Simulation summary

| Formula | Space group | System | Functional | Remark | Result | measured |
|---|---|---|---|---|---|---|
| C | - | sheet, +1% biaxial strain in its plane | TPSS | - | WF 4.23 eV | - |
| HfZr3CN3 | Amm2 | -1.2% uniaxial strain along [001] | PET-OMat-S (machine-learned potential) | - | strain energy E<sub>s</sub> 2.506 meV per atom; uniaxial tensile stress (negative in compression) -5.585 GPa | - |
| In<sub>2</sub>GaSb<sub>3</sub> | I-4m2 | - | PET-OMat-S+D3(BJ) (machine-learned potential) | - | lowest ω<sub>opt</sub>(Γ) (< 0 if imaginary) 35.27 1/cm | - |
| CdSn<sub>2</sub>O<sub>3</sub> | C2/m | uniaxial strain ε = +1.2% along [010] | GGA-PBE | - | electron effective mass m* 0.43 m0 | - |
| Mn3Ir | P63/mmc | -0.8% biaxial strain in the (11-20) plane | PET-OMAD-S (machine-learned potential) | - | strain energy E<sub>s</sub> 2.379 meV per atom; direction-averaged in-plane stress σ<sub>ip</sub> (positive for tension) -4.311 GPa | - |
| Ge<sub>5</sub>HfN<sub>8</sub> | I-4 | - | PET-OMat-S (machine-learned potential) | - | mean atomic volume 12.4 Å^3/atom | - |
| BiFeO<sub>2</sub>S | P4mm | - | r2SCAN+rVV10 | not the ground state; doubtful: it includes the strain energy of another functional's geometry | heat of formation -1.18 eV atom⁻¹ | - |
| pyrite-type PtP2 | Pa-3 | - | r²SCAN | - | hole effective mass (harmonic mean over directions) 0.224 m0 | - |
| Ba<sub>2</sub>TiPbO<sub>6</sub> | P4mm | - | MACE-MPA-0 (machine-learned potential) | - | lowest ω<sub>opt</sub>(Γ) (< 0 if imaginary) 63.02 1/cm | - |
| Zn<sub>6</sub>S<sub>5</sub>Se | P3m1 | - | GGA-PBE | - | mean atomic volume 20.7 Å^3/atom | - |
| CoPd | P-6m2 | - | MACE-MPA-0 (machine-learned potential) | - | lowest ω<sub>opt</sub>(Γ) (< 0 if imaginary) 125.1 1/cm | - |
| half-Heusler DyNiSb | - | - | GGA-PBEsol | - | lowest ω<sub>opt</sub>(Γ) (< 0 if imaginary) 156.7 1/cm | - |
| B2 CoFe | Pm-3m | uniaxial strain ε = -3% along [110] | GGA-PBE | - | lowest ω<sub>opt</sub>(Γ) (< 0 if imaginary) 233.8 1/cm | - |
| RbSnBr<sub>3</sub> | Pm-3m | -1% (111) biaxial strain | GGA-PBE | - | mean atomic volume 40.4 Å^3/atom | - |
| ZrNiGe<sub>2</sub> | Pmn2<sub>1</sub> | +2% (010) biaxial strain | MACE-MPA-0 (machine-learned potential) | - | strain energy E<sub>s</sub> 6.095 meV per atom; direction-averaged in-plane stress σ<sub>ip</sub> (positive for tension) 2.933 GPa | - |
| Ba<sub>4</sub>PdO<sub>6</sub> | R-3c | (10-10) biaxial strain, ε<sub>∥</sub> = +2.4%, ε<sub>⊥</sub> = 0 | HSE06@PBE | - | calculated band gap 2.89 eV | - |
| Zn2PbAs | Pm | - | GGA-PBE | - | mean atomic volume 22.0 Å^3/atom | - |
| MgCdAlGa3Se8 | R3m | - | MACE-MPA-0 (machine-learned potential) | - | heat of formation -0.64 eV atom⁻¹ | - |
| CoPtGeSi | Pmn2<sub>1</sub> | - | MACE-MPA-0 (machine-learned potential) | - | bulk modulus K 163 GPa | - |
| Na<sub>6</sub>LiAgS<sub>4</sub> | C2/m | (010) biaxial strain, ε<sub>∥</sub> = +2%, ε<sub>⊥</sub> = 0 | GGA-PBEsol | - | mean nearest-neighbour distance 2.573 angstrom; shortest Na–X distance (X in the first shell) 2.769 angstrom; maximum first-shell bond length around sodium 3.524 angstrom | - |
| ZrMn2 | Fd-3m | - | r²SCAN | doubtful | magnetic moment 1.56 μB per atom | - |
| MnFe<sub>5</sub> | P-3m1 | -1.5% (0001) biaxial strain | DFT-LDA | - | average DOS within approximately ±0.2 eV of the Fermi level 1.283 states/eV per atom; electron spin polarization in an energy window around E<sub>F</sub> 44.91 %; largest local magnetic moment (spin contribution) 2.000 μB | - |
| Hf<sub>2</sub>ZrGeO<sub>8</sub> | Pmm2 | - | GGA-PBE | - | heat of formation -2.89 eV atom⁻¹ | - |
| Ta<sub>2</sub>O<sub>5</sub> | Pmm2 | shear strain of +1.5% between the [001] and [100] directions | revPBE | - | calculated smallest direct gap 2.808 eV | unstrained Ta2O5 (Amm2): band gap = 4.0 eV (powder, diffuse reflectance) |